Calculated properties

According to GW (G0W0@r2SCAN), GaAl2N3 (Imm2) has a calculated lowest direct bandgap of 4.865 eV. In experiments on GaAl2N3 (alloy, P63mc), the band gap is 4.87 eV (film, optical transmittance and reflectance).
At the PET-MAD-S 1.6 (machine-learned potential) level, ZrSn₂Te₆ (R-3) (remark: doubtful: it includes the strain energy of another functional's geometry) shows a formation energy per atom of -0.4 eV atom⁻¹.
At the r2SCAN+D3(BJ)+SOC level, TaNb2Au6In3 (Cmmm) shows a formation energy per atom of -0.2 eV atom⁻¹.
According to r2SCAN meta-GGA, Ni₄In₅Sn₃ (P-43m) (remark: doubtful) has an alloy formation enthalpy from the Fm-3m parent compounds NiSn₂ and NiIn₂ of -28.65 meV/atom.
At the PET-OMat-S (machine-learned potential) level, Ta₃CrMo₂Co₃Pt₃ (P-1) shows a cell volume per atom of 14 Å³ per atom.
At the PBEsol+DMFT level, CoPd3 (P4/mmm) (+1% biaxial strain in the (001) plane) shows a maximum PM-phase persistent d-shell moment of 1.884 μ_B and a max. instantaneous d moment of 2.018 μ_B.
According to r2SCAN meta-GGA, Ga3Al2N4P (R3m) (+0.5% biaxial strain in the (10-10) plane) has a unit-cell edge length c of 40.95 Å, a theoretical density of 4.624 g/cm^3, a mean nearest-neighbour (NN) spacing of 1.961 Å, a shortest N nearest-neighbour distance of 1.898 Å, a distance from nitrogen to the furthest atom in its first coordination sphere of 1.991 Å and a (10-10) out-of-plane strain of -0.357 %.
At the N12 level, MgSn₂ (R32) (cell parameters taken from MgIn₂) (remark: doubtful) shows an average DOS within approximately ±0.2 eV of the Fermi level of 0.476 states/eV per atom.
At the optB88-vdW level, BaZnO₂ (P3₁21) (uniaxially strained by -3% along [1-100]) shows a calculated E_gap of 2.3 eV.
According to HSE06 hybrid DFT, CuPd₂In₃ (P4/mmm) has an average DOS within approximately ±0.2 eV of the Fermi level of 0.256 states/eV per atom.
At the r2SCAN meta-GGA level, CuBiS₂ (Pnma) (P = 3 GPa) shows a calculated E_gap of 0.7 eV. In the lab, CuBiS2 (Pnma) at ambient pressure shows a band gap of 1.65 eV (approximate value).
At the BEEF-vdW level, Cd₂Pb₂SeTe₃ (P3m1) (cell parameters taken from Cd₂Hg₂SeTe₃) shows a calculated E_gap of 0.8 eV.
At the HSE06 hybrid DFT level, rock-salt KF shows a calculated lowest direct bandgap of 8.083 eV. Measurements on it find a band gap of 11.0 eV (NaCl structure, approximate value).
At the r2SCAN+D3(BJ) level, K₂HfTeO₆ (Fm-3m) (uniaxially strained by -2.4% along [001]) shows a ΔE vs. the undeformed cell of 9.455 meV/atom and an applied uniaxial stress (σ > 0 for tension) of -10.29 GPa.
According to r2SCAN+D3(BJ), BaGa₂H₆ (R3m) (remark: doubtful) has a harmonic average of the effective mass of holes over crystal directions of 1.163 m0.
At the HSE06+D3(BJ) level, ZrHf2S2Se4 (P3m1) shows a CBM effective mass of 0.54 m0.
At the r2SCAN meta-GGA level, LN-type ZnSnO₃ (uniaxially strained by +1.5% along [1-100]) shows a static dielectric constant of 16.
At the r2SCAN meta-GGA level, Be2PN3 (Cmc21) shows a cell volume per atom of 8 Å³ per atom.
According to r2SCAN+D3(BJ)-ATM, Nb₃C (Cmcm) has a cell volume per atom of 14 Å³ per atom.
According to HSE06+D3, ICl3 (P-1) (at 4 GPa) has a calculated lowest direct bandgap of 2.635 eV.
According to DFT (PBEsol), ZnLaScCd (I-4m2) (cell parameters taken from MgLaScCd) has a calculated E_gap of 0.0 eV.
At the PBE0 level, CdZnSi₂As₄ (I-4) (biaxial ε_∥ = +2%, (100) plane) shows a calculated E_gap of 2.1 eV.
At the OFR2 level, Mn₃FeRh₂ (P4/mmm) shows a formation energy per atom of -0.1 eV atom⁻¹.
At the PET-OMAD-S (machine-learned potential) level, Ti3CN2 (P-3m1) shows a min. optical phonon freq. at Γ (imag. as negative) of 189.0 cm-1.